Simulation summary

compound  symmetry  system  lab value  method  remark  result
HgTi₂Cl₄  C2/m, no. 12  under 2 GPa pressure  -  r2SCAN+rVV10  -  volume 22.2 Å3/atom
chalcopyrite TlAgSe₂  -  -0.75% isotropic strain within the (100) plane  -  PET-OMAD-S (machine-learned potential)  -  ΔE vs. the undeformed cell 0.417 meV/atom; mean in-plane stress (negative in compression) -0.304 GPa
Ga₂Ag₂LaSr  P3̄m1, no. 164  uniaxial strain ε = +1.2% along [112̄0]  -  GGA-PBEsol  -  volume 24.1 Å3/atom
LiAuF2  R-3m  -  -  HSE  -  volume 12.4 Å3/atom
TiIn₃Sc₃Se₈  R3̄m, no. 166  -  -  PET-OMAD-S+D3(BJ) (machine-learned potential)  -  formation energy -1.15 eV/atom
AlZnAsS  R3m, no. 160  -  -  SCAN  -  electron effective mass m* 0.19 m₀
GaAuY  P6₃/mmc, no. 194  -  -  r²SCAN  -  crystal density 9.478 g/cm3; mean NN distance 2.778 angstrom; unit-cell parameter a 4.492 angstrom; lattice parameter c 7.130 angstrom; mean distance between the gallium site and the 3 closest atoms 2.594 angstrom
Ru₃WSi₄  R3, no. 146  -  -  WC  -  near-Fermi-level density of states (DOS, window half-width ≈ 0.2 eV) 0.584 states/eV per atom
FeTi  Cmmm, no. 65  in the unit cell of MnFe  -  r²SCAN  doubtful: it relaxed to a cell whose proportions differ from the given one's by over 8%; without LO-TO splitting  highest-frequency Γ mode without LO–TO splitting 350 1/cm
CaGeF₆  R3̄, no. 148  in the unit cell of SrGeF₆  -  LDA (VWN)  -  theoretical energy band gap 5.96 eV
NiWO4  P2/c  +0.75% biaxial strain in the (010) plane  unstrained NiWO4 (P2/c): volume = 10.65 Å³/atom (diffraction)  r2SCAN+rVV10  not the ground state  volume 10.6 Å3/atom
CoIrW₂  I4/mmm, no. 139  -  -  GGA-PBEsol  -  θD^el 410.9 K
SiSn  P63mc  -1% biaxial strain in the (0001) plane  -  r²SCAN  -  theoretical energy band gap 0.68 eV
InTlCl₄Br₂  P1, no. 1  -  -  SCAN+rVV10  -  electron effective mass m* 0.71 m₀
1T-hafnium diselenide  P3̄m1, no. 164  -  band gap = 1.1 eV  r2SCAN+D3(BJ)  doubtful: two programs disagree under rev-vdW-DF2  theoretical energy band gap 0.82 eV
Ru₂Ta  P6₃/mmc, no. 194  -  -  r²SCAN  -  near-Fermi-level density of states (DOS, window half-width ≈ 0.2 eV) 0.873 states/eV per atom